DFT results

PbSi2Ge3 (Cm)
functional: PET-OMAD-S (machine-learned potential)
lowest optical phonon at the zone centre (negative if imaginary): 28.58 cm⁻¹

ordered GaSb$_{0.25}$P$_{0.75}$ (P$\bar{4}$3m, cubic), on the lattice of Al4SbP3
functional: PET-OMAD-S (machine-learned potential)
bulk modulus: 64 GPa

ordered AlP$_{0.5}$As$_{0.5}$ (R3m, rhombohedral), -0.75% biaxial strain in the (0001) plane
functional: HSE06@PBE
theoretical band gap: 2.03 eV

TiSiTaC$_{3}$ (C222$_{1}$, orthorhombic)
functional: DFT-PBE
energy of formation: -0.02 eV/atom

lead iron tantalum oxide Pb$_{2}$FeTaO$_{6}$ (P4/mmm, tetragonal)
functional: DFT (r2SCAN)
remark: not the ground state; doubtful
energy of formation: -2.01 eV/atom

calcium bismuth tin oxide CaBi$_{2}$SnO$_{6}$ (R$\bar{3}$, rhombohedral), -0.75% biaxial strain in the (0001) plane
functional: SCAN
remark: doubtful
hole mass (harmonic mean over directions): 3.889 m_e

ordered Sn$_{0.25}$Si$_{0.75}$C (P3m1, trigonal)
functional: GW (G0W0@PBE)
theoretical smallest direct gap: 3.411 eV

BaMnPBi (I4/mmm, tetragonal)
functional: DFT (LDA)
remark: doubtful: it includes the strain energy of another functional's geometry
energy of formation: -0.57 eV/atom

tin strontium titanium oxide SnSrTi$_{2}$O$_{6}$ (Fm$\bar{3}$m, cubic)
functional: DFT (LDA)
Poisson's ratio (Hill average): 0.270
longitudinal speed of sound in a polycrystal: 7.835 km/s
transverse speed of sound in a polycrystal: 4.400 km/s
elastic Debye temperature: 644.8 K

Ru-Cu-Al compound Ru$_{8}$CuAl$_{7}$ (I4/mmm, tetragonal)
functional: PET-OMat-S (machine-learned potential)
lowest optical phonon at the zone centre (negative if imaginary): 73.69 cm⁻¹

Si$_{2}$CGe (P3m1, trigonal)
functional: PET-MAD-S 1.6 (machine-learned potential)
energy of formation: 0.35 eV/atom

Ag-Cu-Bi compound Ag$_{2}$CuBi (P3m1, trigonal)
functional: DFT-PBE
density: 9.858 g/cm³
mean distance to the nearest neighbour: 2.777 Å
lattice constant a: 3.265 Å
lattice constant c: 8.911 Å
mean distance from the Bi site to its 12 nearest neighbours: 3.170 Å

Ag2FCl (P4/mmm), on the lattice of Na2FCl
functional: DFT-PBEsol
remark: doubtful
density of states within about 0.2 eV of the Fermi level: 0.027 states/eV per atom

fcc Nb
functional: DFT-PBE
density: 8.257 g/cm³
mean distance to the nearest neighbour: 2.978 Å
lattice constant a: 4.212 Å
mean distance from the Nb site to its 12 nearest neighbours: 2.978 Å
measured: Nb (cubic, Im-3m): density = 8.57 g/cm³ (298 K)

wurtzite AlP (P6$_{3}$mc, hexagonal), +2% biaxial strain in the (0001) plane, other dimensions held
functional: revPBE+D3(BJ)
static permittivity: 10.3
measured: unstrained AlP (F-43m): static permittivity = 9.8 (compilation)

CSiO$_{4}$ (I4$_{1}$md, tetragonal), +1.2% uniaxial strain along [110]
functional: DFT (r2SCAN)
volume: 9.5 Å³/atom

vanadium selenide VSe$_{2}$, ultrathin sheet
functional: DFT-PBEsol
remark: doubtful
largest spin moment on one atom: 0.569 μB

W2SSe2Te (Cm)
functional: r2SCAN+D3(BJ)
hole mass (harmonic mean over directions): 0.899 m_e

Cu-Cd compound Cu$_{2}$Cd$_{5}$ (P6$_{3}$/mmc, hexagonal)
functional: DFT-PBE
volume: 19.1 Å³/atom

La$_{2}$SbO$_{2}$ (I4/mmm, tetragonal), on the lattice of La2BiO2
functional: r2SCAN+rVV10
density of states within about 0.2 eV of the Fermi level: 0.168 states/eV per atom

ordered Ge$_{1.5}$Si$_{1.5}$N$_{4}$ (Imm2, orthorhombic), +1% biaxial strain in the (001) plane
functional: GLLB-SC
theoretical smallest direct gap: 3.759 eV

LaGa2 (P6/mmm), -0.5% biaxial strain in the (0001) plane
functional: revPBE+D3(BJ)
theoretical band gap: 0.00 eV
measured: unstrained LaGa2 (P6/mmm): band gap = 0 eV (a metal, no gap)

FeCo3PtNi3 (P-4m2)
functional: MACE-MPA-0 (machine-learned potential)
energy of formation: -0.04 eV/atom

AlBNAs (Pmm2, orthorhombic)
functional: PET-OMat-S (machine-learned potential)
energy of formation: -0.21 eV/atom